rhombohedral TlSbO3 (space group R3m)
functional: the study of doping limits (r²SCAN, against HSE06's band edges)
n-type doping limit below the conduction-band bottom: -0.05 eV

hexagonal Na6SeS5 (space group P-62m)
functional: r²SCAN+rVV10
net magnetic moment: 0.0 μB per atom

rhombohedral PtTe6 (21-31) (space group R-3)
functional: r²SCAN+rVV10
surface energy: 0.4 J/m²

LiCa7Fe8Te8O48 (space group P1)
functional: r²SCAN+U
calculated band gap: 0.5 eV

Mg3In2Cl8 (space group P63mc)
functional: hybrid DFT (HSE06)
calculated band gap: 3.9 eV

trigonal CdZn2Sn3N6 (space group P31m)
functional: r²SCAN+rVV10
formation energy: 0.0 eV per atom

gamma-GaSe
functional: HSE06+D3
calculated least direct gap: 1.81 eV
calculated band gap with spin-orbit coupling: 1.71 eV
density: 5.21 g/cm³
energy above competing phases: -85 meV/atom
observed: band gap 2.1 eV (Photoluminescence), band gap 2.01 eV (295 K, photoluminescence peak); GaSe (hexagonal (lamellar)): density 5.01 g/cm³

monoclinic CuV2O6 (space group C2/c)
functional: r²SCAN+U
largest atomic moment: 0.67 μB
magnetisation: 0.00 T
lead of parallel spins over the best other order: -1 meV per magnetic atom
observed: CuV2O6 (triclinic, P-1): ordered moment 0.7 μB (for Cu, 0 K, powder neutron diffraction with NMR extrapolation)

Er6MgGe2S14 (space group P3), interstitial H
functional: r²SCAN, against HSE06's band edges
remark: 4f levels left out
defect's donor level, below the conduction-band bottom: 0.94 eV
defect's deepest level, from the nearer band edge: 0.94 eV
defect's acceptor level, above the valence-band top: 2.09 eV
formation energy of interstitial H⁺ at the valence-band top: -0.41 eV

Sc3Pt (space group P63/mmc), (10-11) surface
functional: DFT (r2SCAN)
remark: perhaps lowered by a distortion
surface energy: 1.3 J/m²

tetragonal Nd9Pt26B10 (001) (space group I4/mmm)
functional: DFT (r2SCAN)
surface energy: 1.3 J/m²

triclinic Mg3Mn2Ti5N10 (space group P-1)
functional: DFT (r2SCAN)
calculated band gap: 0.0 eV